Task: estimate the SevenNet-0 (machine-learned potential) result for BaCa2OPb (No. 123) (+1% biaxial strain in the (100) plane, other dimensions held) (remark: without LO-TO splitting).
Answer: highest optical phonon frequency at Γ 250 cm-1

Q: What does MACE-MPA-0 (machine-learned potential) give for AlGaIn2O6 (No. 146) (-1.2% uniaxial strain along [1-100])?
A: The average volume per atom is 10.9 Å3/atom.

Q: What does DFT-PBE give for La3O7Ta (No. 65) (+1% biaxial strain in the (001) plane) (remark: doubtful)?
A: The electron effective mass is 0.86 mₑ.

Task: estimate the DFT-PBE result for HgSeTeZn (No. 160) (remark: without LO-TO splitting).
Answer: highest optical phonon frequency at Γ 162 cm-1

Q: What does SevenNet-0 (machine-learned potential) give for BiGaIn2S6 (No. 146)?
A: The average volume per atom is 22.9 Å3/atom.

Q: What does DFT-PBE give for MoNb2W (No. 25) (at 16 GPa)?
A: The unit-cell parameter a is 3.161 Å, the lattice constant b is 4.474 Å, the c lattice constant is 8.973 Å, the calculated density is 12.19 g cm⁻³, the average nearest-neighbor distance is 2.721 Å and the minimum first-shell coordination distance d_min of W is 2.729 Å.

Task: estimate the DFT (LDA) result for B2 AuZn (Pm-3m).
Answer: bulk elastic modulus 160 GPa
Experiment gives it a bulk modulus of 138.4 GPa (single crystal, from measured elastic constants).

Q: What does DFT-PBE give for GaInN2 (No. 26) (-1.5% uniaxial strain along [001])?
A: The maximum distance from In to its first-shell neighbors is 2.181 Å.

Task: estimate the DFT-r2SCAN result for AuLaNi4 (No. 187).
Answer: magnetic moment per atom 0.20 μ_B/atom

Q: What does rev-vdW-DF2 give for HfO8Zr3 (No. 115) (+0.8% biaxial strain in the (001) plane)?
A: The strain energy is 2.199 meV/atom and the average of the two in-plane principal stresses (tension taken as positive) is 4.404 GPa.

Task: estimate the DFT-r2SCAN result for AsGa2InN2 (No. 8).
Answer: formation energy from the elements -0.27 eV/atom

Q: What does MACE-MPA-0 (machine-learned potential) give for Mo3Ir (Pm-3n) (+2.4% biaxial strain in the (001) plane)?
A: The average volume per atom is 15.6 Å3/atom.